DFT results

When ZnGeP2 (I-42d) is measured, the hole mass is 0.5 m_e (260 to 430 K, transport). We ran PBE+D3 on ZnGeP2 in Pna2_1 and found that its directional harmonic mean hole mass ⟨1/mh*⟩⁻¹ is 0.224 mₑ.

When Al4AsPSb2 in Fmm2 is calculated with GGA-PBE (remark: doubtful), the average electron effective mass is 0.26 mₑ.

We ran LAK on NbZr2O6 in I4/mmm and found that its density of states within about 0.2 eV of the Fermi energy is 0.533 states/eV per atom.

Experiment gives MgNd (Pm-3m) an ordered moment of 2.56 μB (for Nd, give or take 0.1, at 1.6 K, by neutron diffraction, on a powder). When MgNd in P4/mmm (+1% biaxial strain in the (001) plane) is calculated with GGA-PBEsol, the density of states within about 0.4 eV of the Fermi energy is 3.560 states/eV per atom and the highest spin moment of any atom is 3.257 μB.

We ran SevenNet-l3i5+D3(BJ) (machine-learned potential) on HfTiF8 in P2 and found that its softest optical mode frequency at q = 0 (negative if unstable) is 52.29 cm⁻¹.

When MgS2 in R-3m (+1.5% shear strain between [0001] and [1-100]) is calculated with HSE06@PBE, the calculated VBM–CBM gap is 2.1 eV.

When Cs2NaI3 in P-3m1 is calculated with GGA-PBE, the E_f is -1.6 eV per atom.

When NaMgAs in P4/nmm (+1.5% uniaxial strain along [001]) is calculated with GW (G0W0@PBE), the calculated minimum direct energy gap is 1.664 eV.

We ran optB88-vdW on BaVSe3 in P6_3/mmc (spins ferromagnetic) (remark: doubtful: it includes the strain energy of another functional's geometry) and found that its E_f is -1.3 eV per atom.

We ran rev-vdW-DF2 on TiMo2WTe8 in Pmm2 (+1.5% biaxial strain in the (010) plane) and found that its average volume per atom is 26 Å³/atom.

When MgHgZnTe3 in P3m1 (P3m1 order with 33% unlike pairs) is calculated with GGA-PBEsol, the average volume per atom is 32 Å³/atom.

We ran AM05 on Pt2Ge in P6_3/mmc and found that its density of states within about 0.2 eV of the Fermi energy is 0.477 states/eV per atom.

When Na2CoSe2O8 in C2/c is calculated with PBE+U, the highest spin moment of any atom is 2.760 μB.

We ran HSE06@PBE on cubic Na2WO4 and found that its calculated VBM–CBM gap is 6.5 eV.

When SrYZnTaO6 in F-43m is calculated with revPBE, the average electron effective mass is 0.82 mₑ.

We ran LDA on ScGe2SbTe5 in P3m1 (-2% biaxial strain in the (0001) plane) (remark: doubtful: the gap is so narrow that the bands may be crossed or inverted) and found that its calculated VBM–CBM gap is 0.1 eV.

We ran GGA-PBEsol on Ca2WTeO8 in I-4 (remark: doubtful) and found that its directional harmonic mean hole mass ⟨1/mh*⟩⁻¹ is 2.874 mₑ.

We ran PBE+D3(BJ) on AlBN2 in R3 and found that its cell length a is 4.869 Å, its unit-cell parameter c is 18.91 Å, its density is 2.534 g/cm3 and its mean NN distance is 1.553 Å.

When RbCaBr2I in Pmma (-1.2% uniaxial strain along [001]) is calculated with LDA, the average electron effective mass is 0.33 mₑ.

We ran GGA-PBE on K2TaNbO6 in P-31c and found that its E_f is -2.6 eV per atom.

Experiment gives MgSiN2 (Pna21) a smallest direct gap of 6.35 eV (film, optical transmittance). We ran LDA on orthorhombic MgSiN2 in Pna2_1 (+1% biaxial strain in the (010) plane) and found that its calculated minimum direct energy gap is 4.518 eV.

When Ca3NiTiO6 in R-3c is calculated with PBE+U, the average volume per atom is 12 Å³/atom.

We ran GGA-PBEsol on NbZrO4 in P-4m2 (+1.2% biaxial strain in the (001) plane) and found that its energy relative to the unstrained structure is 5.377 meV atom⁻¹ and its average in-plane normal stress (+ tensile, − compressive) is 6.912 GPa.

When Cu2PbO2 in C2/c (+3.38% shear strain between [001] and [010]) is calculated with r²SCAN, the mean NN distance is 1.934 Å, the shortest bond length from Pb to its first coordination sphere is 2.274 Å and the longest Pb–X distance (X = first-shell neighbor) is 2.499 Å.

We ran GGA-PBEsol on Mn2CoCuSb2 in P-4m2 (+1.5% biaxial strain in the (100) plane) and found that its density of states within about 0.2 eV of the Fermi energy is 0.288 states/eV per atom, its spin polarisation of the electronic states near the Fermi level is 90.21 %, its highest spin moment of any atom is 3.612 μB, its energy relative to the unstrained structure is 4.121 meV atom⁻¹ and its average in-plane normal stress (+ tensile, − compressive) is 2.659 GPa.

When MgAl2 in Fd-3m is calculated with MACE-MPA-0 (machine-learned potential), the average volume per atom is 19 Å³/atom.

When Fe3Co8Pd in P2/m is calculated with PET-OMat-S (machine-learned potential), the softest optical mode frequency at q = 0 (negative if unstable) is 75.66 cm⁻¹.

Measurements on unstrained BaF2 (Fm-3m) find a band gap of 10.6 eV. We ran HSE06@PBE on cubic BaF2 in Fm-3m (-1% biaxial strain in the (110) plane) and found that its calculated VBM–CBM gap is 8.7 eV.

When Zr2TiVSi4 in Pmm2 is calculated with LAK, the density of states within about 0.2 eV of the Fermi energy is 0.450 states/eV per atom.

We ran PW91 on Na4BaCS in P-6m2 and found that its density of states within about 0.2 eV of the Fermi energy is 0.307 states/eV per atom.

We ran r2SCAN+rVV10 on TaMoSTe3 in P3m1 (remark: doubtful: it includes the strain energy of another functional's geometry) and found that its E_f is -0.5 eV per atom.

When Na (Im-3m) at ambient pressure is measured, the volume is 39.49 Å³/atom (293 K, diffraction). When Na in Im-3m (at 6 GPa) is calculated with r2SCAN+D3(BJ), the average volume per atom is 25 Å³/atom.